Computed values

At2 Mg1 (space group I$\bar{4}$2d) by r2SCAN+SOC => V/N 46.1 A^3/atom
In1 N2 Ti6 Tl1 (space group P4/mmm), SL with (m, n) = (1, 1) by r2SCAN => V/N 14.7 A^3/atom
C1 Ti2 (space group I4$_1$/amd) by r2SCAN => V/N 13.4 A^3/atom
Ni2Pd2Si (space group Cmmm), 3 + 3 superlattice by PET-OMat-S (machine-learned potential) => V/N 13.7 A^3/atom
Ag1 Cs1 Cu1 Rb1 Te2 (space group P$\bar{6}$m2), SL with (m, n) = (2, 2) by HSE06 => V/N 35.0 A^3/atom
In2 Sn1 Sr1 Zn1 (space group I4mm) by PBEsol => V/N 25.9 A^3/atom
Cd1 Sb2 Zn2 (space group P$\bar{3}$m1) by PBEsol => V/N 23.4 A^3/atom
Re2AlGaSi2 (space group P21/m), 2 + 2 superlattice by PBEsol => V/N 13.6 A^3/atom
In1 K2 O4 Sc1 (space group P$\bar{6}$m2), SL with (m, n) = (2, 2) by HSE06 => V/N 14.1 A^3/atom
sphalerite-type CdSe by r2SCAN => V/N 28.9 A^3/atom [measured: CdSe (P63mc): volume 28.05 Å³/atom (diffraction)]
delafossite CuAlO$_2$ (space group R$\bar{3}$m) by LDA => V/N 9.6 A^3/atom [measured: volume 10.04 Å³/atom (diffraction)]
Ca1 O3 Sn1 (space group Cmcm) by r2SCAN => V/N 12.2 A^3/atom [measured: Ca1 O3 Sn1 (Pm-3m): volume 10.97 Å³/atom (diffraction)]
Mn2 Si1 V1 (space group F$\bar{4}$3m) by SevenNet-0 (machine-learned potential) => V/N 11.5 A^3/atom
As1 P1 Po3 (space group P2/m), SL with (m, n) = (1, 1) by r2SCAN+D3(BJ) => V/N 28.8 A^3/atom
Bi1 Nb2 O8 Sb1 (space group Cm), SL with (m, n) = (1, 1) by SevenNet-l3i5 (machine-learned potential) => V/N 14.6 A^3/atom
Fe4 Mn2 Si1 Sn1 (space group P4/mmm), SL with (m, n) = (1, 1) by PBEsol => V/N 11.6 A^3/atom
TaFeNi2 (space group P4/mmm) by PBEsol => V/N 11.8 A^3/atom
Co5Pd (space group P-6m2) by EAM (force field) => V/N 11.9 A^3/atom
As2 Ca1 Cd2 Mg1 Sb2 Sr2 (space group Cm) by r2SCAN => V/N 28.0 A^3/atom
Ni1 Pd2 Pt1 Si2 (space group P2$_1$/m), SL with (m, n) = (4, 4) by r2SCAN+rVV10 => V/N 13.7 A^3/atom
delafossite CuGaO$_2$ (space group R$\bar{3}$m) by HSE06 => V/N 11.0 A^3/atom [measured: volume 11.32 Å³/atom (diffraction)]
Zr6FeSe2 (space group P-62m) by MACE-MPA-0 (machine-learned potential) => V/N 19.3 A^3/atom
wurtzite ZnO (space group P63mc) by PBEsol => V/N 11.8 A^3/atom [measured: volume 11.80 Å³/atom (diffraction)]
In2 O6 Sb1 Sc1 (space group R3), SL with (m, n) = (1, 1) by PBEsol => V/N 13.0 A^3/atom
Cu3Au-type VIr$_3$ by PBEsol => V/N 13.7 A^3/atom [measured: volume 13.83 Å³/atom (diffraction)]
Ag1 Zr4 (space group I4/mmm) by r2SCAN => V/N 21.9 A^3/atom
Co2 Nb1 Pt2 Ru2 Ta1 (space group Pmmm), SL with (m, n) = (1, 1) by MACE-MPA-0 (machine-learned potential) => V/N 14.4 A^3/atom
MgCo2In (space group P4/mmm) by r2SCAN => V/N 14.0 A^3/atom
As1 Ga3 Sb2 (space group F222) by r2SCAN => V/N 21.9 A^3/atom
Mo1 Pt4 W1 (space group Pmmn), SL with (m, n) = (2, 2) by PBEsol => V/N 14.9 A^3/atom
Hf2 Ir3 Ni3 (space group Pmmm) by r2SCAN => V/N 14.1 A^3/atom
Bi1 In1 Se2 (space group R$\bar{3}$m) by HSE06 => V/N 28.8 A^3/atom